formula; symmetry; system; functional; remark; result; expt.
Mg2GeSiN4; Pc; -; PBEsol; -; effective mass of electrons 0.30 mₑ; -
ordered SnS1.5Se0.5; Cm; under 6 GPa pressure; PBE+D3(BJ); doubtful; effective mass of electrons 0.24 mₑ; -
CdMgO4Zn2; Amm2; -; MS2; -; calculated direct band gap 0.762 eV; -
Lu2NbO8Ta; C2; -; r²SCAN; -; E_form -3.51 eV per atom; -
ordered ZnS0.6Te0.4; C2; -; PBEsol; -; hole effective mass (harmonic mean over directions) 0.304 mₑ; -
CsCl-type FeV; -; -; PBE; -; net spin moment 0.37 μ_B/atom; saturation moment per atom = 0.41 μB (saturation magnetisation)
Cd2Au; I4/mcm; -; LDA; -; lowest zone-center optical phonon frequency (negative if imaginary) 39.24 cm^-1; -
ordered Ta0.5Nb0.5N; P-6; under biaxial strain of -1% in the (0001) plane; PBE; -; volume per atom 11.4 Å3/atom; -
Sn2PbSi; R3m; -; r²SCAN; -; E_form 0.20 eV per atom; -
AlCMn3; Pm-3m; -; revPBE; -; net spin moment 0.79 μ_B/atom; net moment = 0.72 μB/atom (extrapolated to 0 K, from the saturation magnetisation, on an induction-melted alloy)
half-Heusler BiNiY; -; under biaxial strain of +3% in the (001) plane; PBEsol; -; volume per atom 22.8 Å3/atom; -
Nb2Pd3Se8; Pbam; -; PBEsol; -; longest Pd bond length in the first coordination shell 2.555 angstrom; -
Hf2N2Ti; R3m; -; SevenNet-0 (machine-learned potential); -; "isotropic shear modulus μ (Hill approximation) 48.76 GPa; modulus of elasticity (Hill average) 133.6 GPa; c11 309.8 GPa; c12 149.2 GPa; c13 113.2 GPa; c33 209.2 GPa"; -
FInMnO5Sr2; Pmmm; -; r²SCAN; "not the ground state; doubtful: it includes the strain energy of another functional's geometry"; E_form -2.56 eV per atom; -
Ga2GeO6Zn; P-6m2; -; MACE-MPA-0 (machine-learned potential); -; lowest zone-center optical phonon frequency (negative if imaginary) 65.92 cm^-1; -
ordered Ge0.5Si0.5O2; P2_1/c; -; PBEsol; -; effective mass of electrons 0.35 mₑ; -
wurtzite magnesium telluride; -; under biaxial strain of +1% in the (0001) plane; LDA; -; volume per atom 32.7 Å3/atom; unstrained MgTe (P63mc): volume = 33.00 Å³/atom (diffraction)
BaMg2Bi2; P-3m1; -3% biaxial strain in the (0001) plane; r2SCAN+rVV10; -; calculated band gap 0.92 eV; -
AlN; Fm-3m; -; PBEsol; -; calculated band gap 4.46 eV; AlN (hexagonal, P63mc): band gap = 6.0 eV
NiSi2 (nickel disilicide); Fm-3m; under biaxial strain of -1.2% in the (001) plane; PBE; -; volume per atom 13.4 Å3/atom; unstrained NiSi2 (Fm-3m): volume = 13.17 Å³/atom (diffraction)
CNNbTa; Pm; -; r2SCAN+rVV10; -; density of states within about 0.2 eV of the Fermi energy 0.515 states/eV per atom; -
ordered CdS0.75Se0.25; P3m1; under 8 GPa pressure; PBE; -; "cell parameter a 4.071 angstrom; unit-cell parameter c 13.31 angstrom; D_calc 5.429 g cm⁻³; mean nearest-neighbour (NN) spacing 2.482 angstrom; minimum first-shell coordination distance d_min of S 2.464 angstrom; longest S bond length in the first coordination shell 2.476 angstrom"; -
HfSn2SSe5; -; sheet, +1% uniaxial strain along a shortest lattice vector; HSE06@PBE; -; calculated direct band gap 1.493 eV; -
rock-salt ZrB; Fm-3m; -; LDA; -; "density of states within about 0.2 eV of the Fermi energy 0.566 states/eV per atom; mean Fermi speed 6.551 10⁵ m/s"; -
AgCu3Ni2Sn2; Amm2; under biaxial strain of +3% in the (010) plane; PBE; -; "density of states within about 0.2 eV of the Fermi energy 0.476 states/eV per atom; energy difference ΔE with respect to the unstrained lattice 12.64 meV per atom; ⟨σ∥⟩ (tension positive) 4.595 GPa"; -
Pb2SnS2Se; Imm2; +3% biaxial strain in the (001) plane; PBEsol; -; "longest S bond length in the first coordination shell 3.053 angstrom; strain perpendicular to the (001) plane -2.152 %"; -
Hf2N4Si; I-42d; -; PBEsol; -; effective mass of electrons 0.50 mₑ; -
NaPb3; P4/mmm; -; WC; doubtful; "density of states within about 0.2 eV of the Fermi energy 0.521 states/eV per atom; mean Fermi speed 5.325 10⁵ m/s"; -
chalcopyrite BCuS2; -; +2.4% biaxial (001) strain at constant perpendicular cell length; LDA; -; hole effective mass (harmonic mean over directions) 0.623 mₑ; -
double hexagonal close-packed magnesium; -; initial space group P63/mmc; TPSS; doubtful; "density of states within about 0.2 eV of the Fermi energy 0.452 states/eV per atom; mean Fermi speed 8.551 10⁵ m/s"; -
NbSi4TaV2; Pmmm; under 2.5 GPa pressure; PET-OMat-S (machine-learned potential); -; volume per atom 14.3 Å3/atom; -
CoFe3Ni8; P2/m; under uniaxial strain of +2.25% in the [001] direction; PBE; -; "longest Fe bond length in the first coordination shell 2.571 angstrom; mean transverse normal strain -0.704 %"; -